compound & space group & case & method & maximum atom-resolved spin moment [Bohr magnetons] & experiment \\
\hline
CuO2F6 & P-1, #2 & at 1 GPa & BEEF-vdW & 0.408 & - \\
CoC2N2S2 & C2/m, #12 & at 0.5 GPa & DFT-HSE06 & 2.571 & CoC2N2S2 (C2/m) at ambient pressure: ordered moment 3.018 μB (for Co, 1.5 K, powder neutron diffraction) \\